According to PET-MAD-S 1.6 (machine-learned potential), GaCu2Ag3Ni2 (Pmmm, orthorhombic) has a volume of 14 Å³ per atom.

At the PET-MAD-S 1.6 (machine-learned potential) level, HfZr2Nb2N5 (Cm) shows a volume of 12 Å³ per atom.

According to DFT (LDA), ZnPb2Br6 (I4/mmm, tetragonal) has a volume of 26 Å³ per atom.

According to SevenNet-0 (machine-learned potential), C40 WSi2 has a volume of 14 Å³ per atom. When WSi2 (I4/mmm) is measured, the volume is 13.48 Å³/atom (diffraction).

At the DFT-PBEsol level, BiTiSr2O6 (P4/mmm, tetragonal) (remark: doubtful) shows a density of states within about 0.2 eV of the Fermi level of 0.082 states/eV per atom.

According to DFT-PBE, AgTi2 (P63/mmc, hexagonal) has a density of 6.403 g/cm³, a mean distance to the nearest neighbour of 2.730 Å, a lattice constant a of 4.627 Å, a lattice constant c of 5.695 Å and a mean distance from the Ag site to its 11 nearest neighbours of 2.898 Å.

At the LDA (VWN) level, NaI (I41/amd) (remark: doubtful: it includes the strain energy of another functional's geometry) shows an energy relative to the rocksalt structure of 145.2 meV/atom.

At the r2SCAN+rVV10 level, FeBC (P63mc) (+1% biaxial strain in the (11-20) plane) shows a magnetic moment of 1.0 μB per atom.

At the DFT-PBEsol level, MoP (P63/mmc, hexagonal) (+3% strain applied along the [1-100] axis) shows a mean transverse strain of -0.722 %.

According to DFT-PBE, Sc3InO6 (Cm, monoclinic) has a mean distance from the Sc site to its first shell of neighbours of 2.137 Å.

At the PBE+U level, V6Li3O16 (Pm, monoclinic) shows a volume of 12 Å³ per atom.

According to DFT-PBEsol, Al3LaC3 (P63/mmc, hexagonal) (pressurized to 9 GPa) has a volume of 13 Å³ per atom.

At the rev-vdW-DF2 level, SbNiO3 (P4mm, tetragonal) shows a density of 6.742 g/cm³, a mean distance to the nearest neighbour of 1.970 Å, a lattice constant a of 3.698 Å, a lattice constant c of 4.115 Å and a mean distance from the Ni site to its 5 nearest neighbours of 1.893 Å.

At the DFT-r2SCAN level, ordered W0.375Mo0.625N (P3m1, trigonal) shows a volume of 10 Å³ per atom.

At the PET-MAD-S 1.6 (machine-learned potential) level, SiO2 (P6222, hexagonal) (under biaxial strain of +1% in the (0001) plane) shows an energy relative to the unstrained cell of 1.215 meV/atom and a mean in-plane stress, positive in tension of 1.427 GPa.

According to DFT-PBEsol, Sn2Fe6Ti3C (P-3m1, trigonal) has a lattice constant a of 4.122 Å, a lattice constant c of 9.926 Å, a density of 8.279 g/cm³ and a mean distance to the nearest neighbour of 2.305 Å.

At the DFT (LDA) level, WMoSTe3 (P3m1) (+1% uniaxial strain along [11-20]) (remark: doubtful) shows an electron effective mass of 0.57 electron masses.

At the DFT-PBE level, half-Heusler PtTiGe shows a volume of 18 Å³ per atom.

According to rev-vdW-DF2, MoW3S6Se2 (Cm) (+0.8% uniaxial strain along [001]) has a theoretical smallest direct gap of 1.391 eV.

According to PBE+D3(BJ), MgO (remark: without LO-TO splitting) has a highest zone-center phonon of 404 cm⁻¹. Measurements on it find a highest zone-centre phonon of 396 cm⁻¹ (rocksalt, single crystal, 300 K, infrared spectroscopic ellipsometry).

According to DFT-r2SCAN, Zn3Sb2 (Pn-3m, cubic) (pressurized to 1.5 GPa) has a lattice constant a of 6.224 Å, a density of 6.055 g/cm³, a mean distance to the nearest neighbour of 2.695 Å and a mean distance from the Sb site to its 6 nearest neighbours of 2.695 Å. Experimentally, Zn3Sb2 (orthorhombic) at ambient pressure has a density of 6.33 g/cm³.

According to DFT-PBE, Sn3Hg3Ni4 (P2/m, monoclinic) has a density of states within about 0.2 eV of the Fermi level of 0.503 states/eV per atom.

According to DFT-PBEsol, CrSrBaO3 (Imm2, orthorhombic) (remark: not the ground state) has a magnetic moment of 0.5 μB per atom.

At the DFT-PBEsol level, a two-dimensional structure of ReMoSe4 (using the MoReS4 cell parameters) shows a density of states within about 0.2 eV of the Fermi level of 0.391 states/eV per atom.

According to MACE-MPA-0 (machine-learned potential), TiSiO4 (P21) has a lowest optical phonon at the zone centre (negative if imaginary) of 61.17 cm⁻¹.

According to DFT-PBEsol, Pt2Ni2GeSi3 (Pm) has a formation energy of -0.6 eV per atom.

According to PBE+D3(BJ), LiH2N (I-4, tetragonal) has a static dielectric constant of 6.

At the DFT-PBE level, CrNiO4 (Pnma, orthorhombic) shows a largest spin moment on one atom of 1.478 μB.

According to PBE0@PBE, ordered Ga0.5Al0.5Sb (Cm, monoclinic) (-0.8% strain applied along the [001] axis) has a theoretical smallest direct gap of 1.504 eV.

According to DFT-PBE, RbLaHf2O6 (P4/mmm) has a volume of 14 Å³ per atom.

At the DFT-PBEsol level, Al2ScN3 (Cmc21, orthorhombic) shows an electron effective mass of 0.85 electron masses.

At the DFT-r2SCAN level, MoW2Nb2 (Cm, monoclinic) (under biaxial strain of -1.5% in the (001) plane) shows a volume of 16 Å³ per atom.